DFT results

| formula | space group | system | functional | remark | result | lab value |
|---|---|---|---|---|---|---|
| AlSb | F-43m | - | PBEsol | - | theoretical smallest direct gap 1.501 eV | smallest direct gap = 2.3 eV |
| hexagonal GeSb2Te4 | - | - | RPBE | doubtful: it includes the strain energy of another functional's geometry | heat of formation 0.0 eV per atom | formation enthalpy = -79.14 kJ/mol (layered tetradymite-like, 298 K, silver-saturated, extrapolated from 455-505 K, EMF of galvanic cells) |
| orthorhombic CuGaSeTe | I2_12_12_1, #24 | +3% biaxial strain in the (001) plane | LDA+U | - | theoretical band-gap energy 0.3 eV | CuGaSeTe (I-42d): band gap = 1.5 eV (film, optical transmittance and reflectance) |
| 4H-ZnS | - | - | PBE0@PBE | - | theoretical band-gap energy 4.2 eV | band gap = 3.85 eV (4H) |
| orthorhombic Mg4SSeTe2 | Amm2, #38 | - | PBEsol | - | cell parameter a 8.650 Å; unit cell dimension b 8.659 Å; c 12.17 Å; calculated density 3.377 g/cm^3; average nearest-neighbor distance 2.579 Å | - |
| CdZnS2 | P3m1 | - | PBE | without LO-TO splitting | top zone-centre optical mode 309 1/cm | - |
| cubic PbCaZrHfO6 | F-43m, #216 | - | PBEsol | - | mean atomic volume 14 Å^3/atom | - |
| lead selenide PbSe | - | 2D form, +2.4% biaxial strain in its plane | optB88-vdW | - | ionisation energy 4.9 eV | - |
| B2 AlPd | Pm-3m | - | PBE | - | D(E) averaged from about 0.2 eV below to about 0.2 eV above E_F 0.326 states/eV per atom | - |
| tetragonal In2PAs | P-4m2, #115 | - | r²SCAN | - | mean atomic volume 27 Å^3/atom | - |
| tetragonal NbNiAl2 intermetallic | I-4m2, #119 | +3% biaxial strain in the (001) plane | r²SCAN | - | D(E) averaged from about 0.2 eV below to about 0.2 eV above E_F 0.823 states/eV per atom; strain energy 16.04 meV/atom; mean in-plane stress σ_∥ (positive = tensile) 5.636 GPa | - |
| orthorhombic Ti2SO | Imm2, #44 | -1% uniaxial strain along [100] | PBEsol | - | mean atomic volume 12 Å^3/atom | - |
| cubic Cu2AuAl intermetallic | Fm-3m, #225 | at 7.5 GPa | PBE | - | mean atomic volume 13 Å^3/atom | - |
| cubic vanadium tungsten carbide V3WC4 | Pm-3m, #221 | - | rSCAN | - | D(E) averaged from about 0.2 eV below to about 0.2 eV above E_F 0.522 states/eV per atom | - |
| rhombohedral calcium tin selenide CaSnSe2 | R-3m, #166 | +0.75% biaxial strain in the (11-20) plane | SevenNet-l3i5 (machine-learned potential) | - | strain energy 0.746 meV/atom; mean in-plane stress σ_∥ (positive = tensile) 0.565 GPa | - |
| rhombohedral MgHg3S3Se | R3m, #160 | - | PBE | - | heat of formation -0.4 eV per atom | - |
| BO2N | - | 2D form, +1% uniaxial strain in its plane, at right angles to a shortest lattice vector, other dimensions held | PBEsol | - | theoretical smallest direct gap 0.296 eV | - |
| monoclinic AlB2N3 | Cm, #8 | -2.4% biaxial strain in the (001) plane | HSE06@PBE | - | theoretical band-gap energy 4.5 eV | - |
| trigonal CdZn5S3Se3 | P3m1, #156 | - | PBE | - | theoretical band-gap energy 1.1 eV | - |
| ilmenite-type CaSnO3 | - | -0.5% uniaxial strain along [0001] | PBEsol | - | mean atomic volume 13 Å^3/atom | unstrained CaSnO3 (R-3): volume = 13.29 Å³/atom (diffraction) |
| rhombohedral NbBSi2 | R3m, #160 | -1.5% biaxial strain in the (0001) plane | PBEsol | - | cell parameter a 3.072 Å; c 19.61 Å; calculated density 4.969 g/cm^3; average nearest-neighbor distance 2.276 Å; minimum distance from Nb to its nearest neighbors 2.281 Å; longest Nb–X distance (X = first-shell neighbor) 2.700 Å | - |
| monoclinic GeSiO4 | C2, #5 | -0.75% biaxial strain in the (001) plane | PBE+D3(BJ) | - | electron band mass 0.79 mₑ | - |
| cubic Li2PdGa intermetallic | F-43m, #216 | - | optB88-vdW | - | min. optical phonon freq. at Γ (imag. as negative) 138.2 1/cm | - |
| monoclinic lead germanide Pb3Ge5 | Pm, #6 | - | r²SCAN | - | calculated density 7.197 g/cm^3; average nearest-neighbor distance 2.606 Å; cell parameter a 7.084 Å; unit cell dimension b 4.057 Å; c 8.032 Å; lattice angle β of the conventional cell 100.2 deg | - |